| Formula | Symmetry | Case | Method | Mean atomic volume [Å³/atom] | experimental value |
|---|---|---|---|---|---|
| ZnCoFe | P6_3/mmc | - | PET-OMat-S (machine-learned potential) | 12.1 | - |
| Hg4BeTe5 | I-4 | - | PET-OMat-S (machine-learned potential) | 33.4 | - |
| Ni7Mo6 | R-3m | [1-100] axis strained uniaxially by +2% | PET-OMAD-S (machine-learned potential) | 12.5 | - |
| Sn2Pb2SSe3 | P4mm | - | optB88-vdW | 28.9 | - |
| GaAlSc5N7 | R3m | biaxial ε_∥ = -1%, (0001) plane | r²SCAN | 10.5 | - |
| SnFeNbLi | F-43m | biaxial ε_∥ = +1%, (001) plane | PBEsol | 14.3 | - |
| Hf2Pd3Au4 | C2/m | +2.4% uniaxial strain along [010] | PET-MAD-S 1.6 (machine-learned potential) | 16.9 | - |
| Ga3InAsPSb2 | I2_12_12_1 | - | MACE-MPA-0 (machine-learned potential) | 27.4 | - |
| PbBa3O5 | P-43m | - | OFR2 | 20.8 | - |
| Ruddlesden–Popper SRO327 | I4/mmm | biaxial ε_∥ = -1%, (110) plane | r²SCAN | 13.0 | unstrained Sr3Ru2O7 (I4/mmm): volume 12.96 Å³/atom (diffraction) |
| GaPt3Y4 | Pmm2 | - | HSE06 | 22.5 | - |
| Al5As4Bi | I-4 | - | PBEsol | 24.5 | - |
| VSiC2 | R3m | - | r2SCAN-L | 11.0 | - |
| Pd4ZnO8 | R-3m | - | PBEsol | 12.4 | - |
| Pb7Nb10 | P-31m | - | TM | 20.7 | - |
| Ni9Co2Mn | P4/mmm | - | PET-OMat-S (machine-learned potential) | 11.0 | - |
| Sc2Ba2O5 | P4/mmm | P = 9 GPa | r²SCAN | 14.7 | - |
| La4SeS3O4 | Cm | - | PBEsol | 19.2 | - |
| Sn6Cu4AuCo | P-3m1 | P = 5 GPa | r²SCAN | 18.0 | - |
| Al3Ga5TeSe7 | P3m1 | - | r2SCAN+D3(BJ) | 25.3 | - |
| In2LiAgTe4 | P1 | - | PBEsol | 32.6 | - |
| Pd2AlPb | P21/c | - | PBEsol | 18.0 | - |
| MgZrF6 (magnesium fluorozirconate) | P4/mmm | biaxial ε_∥ = +2.4%, (001) plane | SevenNet-0 (machine-learned potential) | 17.9 | - |
| V2TiC2 | Immm | - | PET-MAD-S 1.6 (machine-learned potential) | 11.1 | - |